DFT results

* tantalum metal (Ta) (space group #229): PBE volume 18 Å³ per atom [measured: volume = 18.01 Å³/atom (diffraction)]
* Tm5Ni2In4 (space group #55): PBE volume 23 Å³ per atom
* La3C2I (space group #164): PBE formation energy -0.5 eV per atom
* BaSrZr2O6 (space group #25): PBE mean electron effective mass 0.50 electron masses